Within LDA, GeSi5C6 (P31m) is found to have a hole conductivity effective mass (directional harmonic mean) of 0.715 m0. Within GLLB-SC, rhombohedral BaTiO3 (R3m) (-1.2% biaxial strain in the (0001) plane) is found to have a conduction-band effective mass of 1.33 m0. Experimentally, unstrained BaTiO3 (P4mm) has an electron mass of 6.5 m_e. CdSnO2 (I4mm) was studied in LDA, where its formation energy equals -1.41 eV per atom. Within MACE-MPA-0 (machine-learned potential), TaWCo6 (P-6m2, no. 187) (+2% (10-10) biaxial strain) is found to have a strain energy per atom of 12.52 meV/atom and a mean in-plane normal stress in the tension-positive convention of 8.092 GPa. BaMnPBi (I4/mmm, no. 139) (ε_[001] = -4.5%, uniaxial) was studied in PBE (remark: not the ground state), where its volume per atom equals 27.2 A^3/atom. Within PBE, a sheet of TiSeTe is found to have a nearest-neighbor distance averaged over all atoms of 2.629 angstrom, a vertical height h between the lowest and highest atoms of 3.279 angstrom, a lattice parameter a of 3.647 angstrom and a mean distance between the titanium site and the 6 closest atoms of 2.674 angstrom. Within PBE, TiN (+2% (110) biaxial strain) is found to have a volume per atom of 9.9 A^3/atom. In the lab, unstrained TiN (Fm-3m) shows a volume of 9.49 Å³/atom (diffraction). Pb5SnS3Se3 (Cm, no. 8) was studied in PBE (remark: doubtful), where its hole conductivity effective mass (directional harmonic mean) equals 0.151 m0.